At the r²SCAN+U level, HfFeNiO5 [Pc] shows a formation energy per atom of -2.23 eV/atom.

According to r²SCAN+rVV10, manganese diphosphide [Pnnm] has an average volume per atom of 13.4 Å³ per atom.

At the r²SCAN+rVV10 level, KInSe2 [C2/c] shows a net magnetization of 0.00 μ_B/atom.

According to r2SCAN, Al11Ni12Si [P4/mmm] has a formation energy per atom of -0.66 eV/atom.

At the r²SCAN+U level, RhAlGaFeO6 [P3m1] shows a B0 of 226 GPa.

According to r²SCAN+rVV10, NbPTe3Se [P-1] has a ρ_calc of 5.64 g cm⁻³, a formation energy with respect to competing phases of 227 meV/atom, an energy of cohesion of 3.65 eV/atom and an electronic DOS g(EF) of 0.20 per eV per atom.

At the r2SCAN level, NbHfBa2Te6 [P-1] shows a formation energy per atom of -1.27 eV/atom.

According to r²SCAN+U, Li4MnO3 [P63/mmc] has a net magnetization after relaxing the spin orientations of 0.00 T and a net magnetization per magnetic atom after relaxation of the spin directions of 0.00 μ_B.

According to r²SCAN+U, gadolinium copper oxide [I4/mmm] (remark: not an altermagnet) has a spin polarisation of the current along its most favourable direction of 0.00 %, a maximal altermagnetic spin-splitting energy of 0.00 eV and a mean altermagnetic spin-splitting energy ⟨ΔE⟩ of 0.000 eV.

At the r2SCAN level, GaCu2Mn6 [I4/mmm] shows an average volume per atom of 13.7 Å³ per atom.

According to r2SCAN, InMgSiN3 [P6_1] has a net magnetization of 0.00 μ_B/atom.

At the r2SCAN level, Ti13Mn5Cu6O4 [C2/m] shows an average volume per atom of 13.0 Å³ per atom.

According to r2SCAN, Nb2SiO5 [C2/m] has a net magnetization of 0.00 μ_B/atom.

At the r²SCAN+rVV10 level, HfSe2S (10-2) [P2_1/m] shows a surface energy σ of 0.29 J m-2.

At the r2SCAN level, Co3CrP2 [P2_1/m] shows an elastic shear modulus of 114 GPa and a Young modulus of 290 GPa.

At the an optimally tuned hybrid (PBE-based) level, TlCd5O7H6F5 [Pm] shows a tuned short-range exact-exchange mixing parameter of 20.8 % and a spread of the Wannier function used for tuning of 0.94 Å².

At the r2SCAN level, Bi2TlK2F10 [P4/m] shows a net magnetization of 0.00 μ_B/atom.

According to r2SCAN, MoMnLiO4F [C2/c] has an elastic shear modulus of 26 GPa and a Young modulus of 68 GPa.

According to r2SCAN, BaSnSb2S6 [P-1] has an average volume per atom of 27.9 Å³ per atom.

At the r²SCAN+rVV10 level, Hg2Te [P3m1] shows a calculated energy gap of 0.00 eV.

At the r2SCAN level, Ga3Ca3As4 [P-3m1] shows a formation energy per atom of -0.70 eV/atom.

According to r2SCAN, Hf4La3N3 [R-3m] (remark: the magnetic order is undecided) has a maximum magnetic moment on an individual atom of 0.20 μ_B, a saturation magnetic polarisation Js of 0.02 T, a spin polarization ratio at the Fermi energy (absolute value) of 1 % and an E(lowest non-FM order) − E(FM) of 0.0 meV per magnetic atom.

At the r²SCAN+rVV10 level, CaFe2S4 [P-3m1] shows an average volume per atom of 21.8 Å³ per atom.

According to r²SCAN+rVV10, Ga2Ni3Sb4 [P2_1/m] has a ρ_calc of 7.99 g cm⁻³, a formation energy with respect to competing phases of 53 meV/atom, an energy of cohesion of 3.78 eV/atom and an electronic DOS g(EF) of 0.35 per eV per atom.

At the r2SCAN level, Co6MgP4 [P-6m2] shows a ρ_calc of 6.79 g cm⁻³, a formation energy with respect to competing phases of -7 meV/atom, an energy of cohesion of 4.50 eV/atom and an electronic DOS g(EF) of 0.40 per eV per atom.

At the r2SCAN level, boron subphosphide [Pmna] shows an elastic shear modulus of 146 GPa and a Young modulus of 342 GPa. In the lab, B6P (R-3m) shows a Young's modulus of 454 GPa (polycrystal, nanoindentation). In the lab, B6P (R-3m) shows a shear modulus of 205 GPa (polycrystal, derived from nanoindentation modulus and X-ray bulk modulus).

According to r²SCAN+rVV10, BNO4 [P2_1] has an average volume per atom of 11.6 Å³ per atom.

According to r2SCAN, Bi2PbCaO8 [P2] has an elastic shear modulus of 41 GPa and a Young modulus of 110 GPa.

According to r²SCAN+U, AlMn2NiLi2O8 [P2_1] has a net magnetization of 0.00 μ_B/atom.

At the r²SCAN+U level, NbScNi2O6 [R32] shows a formation energy per atom of -2.52 eV/atom.

At the r²SCAN+rVV10 level, La2O2Se [I4/mmm] shows a net magnetization of 0.00 μ_B/atom.

At the anisotropic Eliashberg theory in PBEsol level, Ti4CN3 [Pm-3m] shows a superconducting critical temperature Tc (anisotropic Migdal–Eliashberg) of 4.2 K.